First-principles data

HSE06@PBE run on 6H-cadmium iodide (P-3m1) finished: calculated E_g^dir = 3.136 eV; vs observed: CdI2 (P63mc): smallest direct gap = 3.8 eV (at an unstated temperature, by optical reflectivity, on a single crystal)